DFT (LDA) predicts that Al2GaN2As (space group P2_1, No. 4) has an atomic volume of 13.5 A^3/atom.
r2SCAN+D3(BJ) predicts that As5P3 (space group P3m1, No. 156) (under uniaxial strain of +1% in the [11-20] direction) has an atomic volume of 23.3 A^3/atom.
DFT (r2SCAN) predicts that Ag3PO4 (silver phosphate) (space group P-3m1, No. 164) (under uniaxial strain of +0.5% in the [11-20] direction) has an atomic volume of 13.8 A^3/atom. In experiments on unstrained Ag3PO4 (P-43n), the volume is 13.68 Å³/atom (diffraction).
DFT-PBEsol predicts that c-boron nitride (-0.5% (111) biaxial strain) has an atomic volume of 5.8 A^3/atom. Experiment gives unstrained BN (F-43m) a volume of 5.91 Å³/atom (diffraction).
DFT-PBEsol predicts that La6MoO12 (space group R-3) (at 2 GPa) has an atomic volume of 15.4 A^3/atom.
hybrid DFT (HSE06) predicts that SrPb2SnTe4 (space group P2/m) has an atomic volume of 34.9 A^3/atom.
WC gives SnSi5 (space group I-4m2) an atomic volume of 22.4 A^3/atom.
N12 predicts that CdSnS2 (space group C2/m) (+2.4% biaxial strain in the (001) plane) has an atomic volume of 22.5 A^3/atom.
PET-MAD-S 1.6 (machine-learned potential) predicts that ZrTa2C2 (space group Immm) has an atomic volume of 13.9 A^3/atom.
DFT (LDA) gives Br2ICl (space group C2/m, No. 12) an atomic volume of 29.1 A^3/atom.
DFT-PBEsol gives AuAgBa2As2 (space group P-6m2, No. 187) an atomic volume of 26.6 A^3/atom.
HSE06+D3(BJ) predicts that AsPO2F6 (space group P-1) (at 2 GPa) has an atomic volume of 12.0 A^3/atom.
TM predicts that L12-ordered Pt3Cr has an atomic volume of 14.5 A^3/atom. As measured, it has a volume of 14.52 Å³/atom (diffraction).
PBEsol+D3 gives B1 indium nitride (under uniaxial strain of +3% in the [110] direction) an atomic volume of 12.5 A^3/atom. In experiments on unstrained InN (P63mc), the volume is 15.39 Å³/atom (diffraction).
DFT-PBEsol gives B2PAs (space group P-4m2) an atomic volume of 12.6 A^3/atom.
MACE-MPA-0 (machine-learned potential) gives ZnCd2SnO4 (space group Imma, No. 74) an atomic volume of 13.9 A^3/atom.